We ran r2SCAN+D3(BJ) on c-Zr3N4 (I-43d) and found that its volume per atom is 11.0 Å³/atom. As measured, it has a volume of 10.94 Å³/atom (diffraction). When SnSi6C (Pm) is calculated with r2SCAN, the enthalpy of formation is 0.25 eV/atom. When Al4Se3STe2 (C2) is calculated with HISS, the volume per atom is 26.1 Å³/atom. We ran r2SCAN on K2CsOBr (P4/mmm) and found that its min. optical phonon freq. at Γ (imag. as negative) is -31.70 cm⁻¹. We ran HSE06 on KLiO (F-43m) and found that its computed direct gap Eg,dir is 4.052 eV. We ran PET-MAD-S 1.6 (machine-learned potential) on tetragonal Ga2La4N (I4/mmm) and found that its volume per atom is 27.8 Å³/atom. When HfTi2SiC4 (P3m1) is calculated with r2SCAN, the enthalpy of formation is -0.34 eV/atom. When α-lanthanum dicarbide is calculated with PBEsol, the min. optical phonon freq. at Γ (imag. as negative) is 288.1 cm⁻¹. We ran HSE06 on tetragonal AgAu5 (P4/mmm) and found that its computed E_gap is 0.00 eV. When FeRu3Ga12 (Amm2) (+3.6% biaxial strain in the (001) plane, other dimensions held) is calculated with r2SCAN (remark: without LO-TO splitting), the highest-frequency Γ mode without LO–TO splitting is 313 cm⁻¹. We ran r2SCAN on cubic AlFeMnW (F-43m) (-1% biaxial strain in the (001) plane) and found that its volume per atom is 12.1 Å³/atom. We ran GAM on NaICl2 (P63/mmc) and found that its C44 is -0.38 GPa. When WTe3Se8 (R-3m) (at 2 GPa) is calculated with rVV10, the N(E) within ~0.4 eV of EF is 0.411 states/eV per atom. When defect chalcopyrite CdAl2Te4 (I-4) is calculated with PBEsol, the computed E_gap is 1.69 eV. We ran rVV10 on orthorhombic BiZnBr (Cmcm) and found that its enthalpy of formation is -0.46 eV/atom. When trigonal Ti5NbC6 (P-3m1) is calculated with r2SCAN+SOC, the enthalpy of formation is -1.00 eV/atom. When tetragonal InPtCa2N (P4/mmm) is calculated with LDA, the volume per atom is 18.7 Å³/atom. When ScYTa2O8 (P2) is calculated with PBEsol (remark: without LO-TO splitting), the highest-frequency Γ mode without LO–TO splitting is 809 cm⁻¹. When rhombohedral GaInAsP (R3m) is calculated with PET-OMat-S (machine-learned potential), the highest Gamma-point phonon wavenumber of the calculated cell is 353.7 cm⁻¹ and the enthalpy of mixing ΔH_mix from the R-3m end members InGaP2 and InGaAs2 is 18.32 meV atom⁻¹. When SrTiSb (I4/mmm) is calculated with HSE06 (remark: doubtful: a missing or small moment may come from starting with too little spin, or none), the enthalpy of formation is -0.64 eV/atom. When tetragonal CuAu3Mn2 (P4/mmm) is calculated with r2SCAN, the volume per atom is 15.8 Å³/atom. When triclinic Cd2Mg2Se2TeS (P1) is calculated with r2SCAN+D4, the highest Gamma-point phonon wavenumber of the calculated cell is 329.0 cm⁻¹ and the enthalpy of mixing ΔH_mix from the Cc end members MgCdSeTe and MgCdSeS is 11.43 meV atom⁻¹. We ran r2SCAN+SOC on hexagonal WTiN2 (P-6m2) and found that its enthalpy of formation is -0.93 eV/atom. We ran r2SCAN on RbScTeSe (P1) and found that its static dielectric constant κ is 14.3. When tetragonal Fe3WSi2 (P4/mmm) (+0.75% uniaxial strain along [100]) is calculated with r2SCAN (remark: without LO-TO splitting), the highest-frequency Γ mode without LO–TO splitting is 470 cm⁻¹. When orthorhombic Cd3BeSe2Te2 (Pmm2) (on the lattice of BeHg3Se2Te2) is calculated with TM, the computed direct gap Eg,dir is 0.841 eV. We ran r2SCAN on monoclinic Sn2Ge2S3Te (Pm) (remark: doubtful: it includes the strain energy of another functional's geometry) and found that its enthalpy of formation is -0.27 eV/atom. When InFeB2O6 (R-3) (+1% uniaxial strain along [11-20]) is calculated with r2SCAN (remark: not the ground state), the largest local magnetic moment (spin contribution) is 4.132 μ_B, the total energy per atom referenced to zero strain is 0.813 meV atom⁻¹ and the axial stress under uniaxial loading (tensile positive) is 2.680 GPa. We ran r2SCAN on tetragonal Co2YP2 (I4/mmm) (-0.8% biaxial strain in the (100) plane) and found that its min. optical phonon freq. at Γ (imag. as negative) is 167.8 cm⁻¹. When B5P3AsSb (R3m) is calculated with r2SCAN, the electron band mass is 0.32 m₀. We ran rMS-RPBEl on hexagonal Al2PtHf6 (P-62m) (-1% biaxial strain in the (11-20) plane) and found that its volume per atom is 19.8 Å³/atom. When tetragonal AlB2N3 (I-4m2) (+1% biaxial strain in the (001) plane) is calculated with r2SCAN, the min. optical phonon freq. at Γ (imag. as negative) is 348.7 cm⁻¹, the orientation-averaged phonon thermal conductivity at room temperature is 154.7 W/(m K), the κph(300 K) perpendicular to the c axis is 179.4 W/(m K) and the average κL at room temperature (isotopically pure) is 165.8 W/(m K).